Simulation summary

formula	symmetry	system	method	remark	result	lab value
WSe$_{2}$ (tungsten selenide)	P$\bar{6}$m2	2 GPa	r²SCAN+rVV10	-	orientationally averaged effective hole mass (harmonic average) 0.838 mₑ	WSe2 (monolayer, P63/mmc): hole mass = 0.45 m_e (monolayer, temperature dependence of Shubnikov-de Haas oscillation amplitude)
Li$_{4}$HfS$_{4}$ (lithium hafnium sulfide)	I$\bar{4}$2m	-	WC	-	orientationally averaged effective hole mass (harmonic average) 1.469 mₑ; G$_{H}$ 12.24 GPa; Hill Young's modulus E$_{H}$ 31.52 GPa; C$_{11}$ 58.72 GPa; C$_{12}$ 13.01 GPa	-
KBa$_{2}$O$_{6}$I	R$\bar{3}$	uniaxial strain ∥ [11$\bar{2}$0]: -0.8%	GGA-PBEsol	doubtful: the cells may differ in a second way, such as a distortion that only some of them made, so their differences needn't come from the stated change	orientationally averaged effective hole mass (harmonic average) 2.097 mₑ; ΔE vs. the undeformed cell -0.071 meV per atom; uniaxial stress (tension positive) 0.098 GPa	-
BaSrHf2O6	R3m	-	HISS	doubtful	orientationally averaged effective hole mass (harmonic average) 1.196 mₑ	-
CsLiZnTe$_{2}$ (cesium lithium zinc telluride)	I$\bar{4}$m2	-	GGA-PBEsol	-	orientationally averaged effective hole mass (harmonic average) 0.412 mₑ; G$_{H}$ 14.66 GPa; Hill Young's modulus E$_{H}$ 36.15 GPa; C$_{11}$ 50.73 GPa; C$_{12}$ 8.74 GPa	-
C$_{32}$H$_{34}$N$_{2}$O$_{2}$Te$_{2}$	P$\bar{1}$	-	r²SCAN+rVV10	-	orientationally averaged effective hole mass (harmonic average) 2.579 mₑ	-
Pb2I3Br	P-3m1	-	LDA	-	orientationally averaged effective hole mass (harmonic average) 0.653 mₑ	-
scheelite-type LuVO$_{4}$	-	ε$_{biax}$ = -1.2% in the (110) plane	GGA-PBEsol	doubtful	orientationally averaged effective hole mass (harmonic average) 1.881 mₑ	-
SeOF$_{2}$	Pca2$_{1}$	-	LDA	-	orientationally averaged effective hole mass (harmonic average) 1.036 mₑ	-
LiCuZnHfS$_{4}$	P222	uniaxial strain ∥ [010]: +1%	GGA-PBEsol	-	orientationally averaged effective hole mass (harmonic average) 1.286 mₑ; ΔE vs. the undeformed cell 0.200 meV per atom; uniaxial stress (tension positive) 0.339 GPa	-
LuGaB$_{2}$O$_{6}$	R$\bar{3}$	ε$_{biax}$ = -1.5% in the (0001) plane	r²SCAN	-	orientationally averaged effective hole mass (harmonic average) 1.740 mₑ; ΔE vs. the undeformed cell 6.044 meV per atom; mean biaxial stress (tension positive) -6.105 GPa	-
Mg$_{3}$Cd$_{2}$HgSe$_{6}$ (magnesium cadmium mercury selenide)	P3m1	2 GPa	GGA-PBEsol	-	orientationally averaged effective hole mass (harmonic average) 0.309 mₑ	-
LiSbF$_{6}$	Fm$\bar{3}$m	-	r²SCAN	doubtful	orientationally averaged effective hole mass (harmonic average) 2.996 mₑ	-
BP	P6$_{3}$/mmc	ε$_{biax}$ = +1.5% in the (0001) plane	HLE17	-	orientationally averaged effective hole mass (harmonic average) 0.564 mₑ	-
Pb2Hg2S3Te	Amm2	-	GGA-PBEsol	doubtful: the gap is so narrow that the bands may be inverted	orientationally averaged effective hole mass (harmonic average) 1.124 mₑ	-
CN$_{6}$O	Pnma	+2.25% biaxial (001) strain at constant perpendicular cell length	r²SCAN+D3(BJ)	doubtful	orientationally averaged effective hole mass (harmonic average) 3.700 mₑ	-
Ga2TeSe	P-6m2	-	LDA	-	orientationally averaged effective hole mass (harmonic average) 0.121 mₑ; energy per atom referenced to the P63mc atomic arrangement -0.020 meV per atom	-
C12H14N4O2	P21/c	-	HSE06+D3	doubtful	orientationally averaged effective hole mass (harmonic average) 6.381 mₑ	-
alpha-KrF2	I4/mmm	at 0.5 GPa	r²SCAN+D3(BJ)	doubtful	orientationally averaged effective hole mass (harmonic average) 2.901 mₑ	-
SnS$_{2}$ (tin sulfide)	R$\bar{3}$m	-	rev-vdW-DF2	-	orientationally averaged effective hole mass (harmonic average) 0.923 mₑ	-
BeCuGaSe3	Cc	+1% biaxial strain in the (001) plane, other dimensions held	GLLB-SC	-	orientationally averaged effective hole mass (harmonic average) 0.403 mₑ	-
Li2GeF6	P321	-	r²SCAN	doubtful	orientationally averaged effective hole mass (harmonic average) 5.633 mₑ	-
CdSc$_{2}$SiO$_{6}$	R3	-	GGA-PBEsol	doubtful	orientationally averaged effective hole mass (harmonic average) 3.390 mₑ	-
Ca$_{2}$MnS$_{3}$ (calcium manganese sulfide)	P$\bar{3}$m1	-	LDA+U	not the ground state	orientationally averaged effective hole mass (harmonic average) 0.491 mₑ; highest spin moment of any atom 4.598 Bohr magnetons	-